DFT results

## BRu₂ (P3̄m1, no. 164)
DFT-r2SCAN results
magnetic moment: 0.0 μB per atom

## ErIrNi (Imma, no. 74)
DFT-r2SCAN results
G-modulus: 69 GPa
E-modulus: 182 GPa

## InV₂ (P4/nmm, no. 129)
DFT-r2SCAN results
max. atomic moment: 1.54 μB
μ_0M_s: 0.00 T
spin polarization ratio at the Fermi energy (absolute value): 0.00 %

## Li3BaMg (Cmcm)
r²SCAN+rVV10 results
calculated band gap: 0.0 eV

## tetradymite (Bi2Te2S) (R-3m)
DFT-HSE06 results
calculated direct gap Eg^dir: 0.60 eV
experiment: band gap 0.22 eV (polycrystal, from the Seebeck coefficient against temperature)

## BaPd(NO2)4·H2O (P21/c)
DFT-r2SCAN results
remark: with most of the surface rearranged
elongation of the Wulff shape: 1.28
flatness of the equilibrium crystal shape: 1.015
area fraction of the dominant facet family in the Wulff shape: 28 %
mean surface energy of the equilibrium morphology: 0.24 J/m²
energy of formation for a particle 5 nanometres in size: -0.788 eV atom⁻¹

## CaAl2Se4 (Cccm)
DFT-HSE06 results
magnetic moment: 0.0 μB per atom

## S₂TeY₄ (R3̄m, no. 166)
DFT-r2SCAN results
heat of formation: -1.7 eV atom⁻¹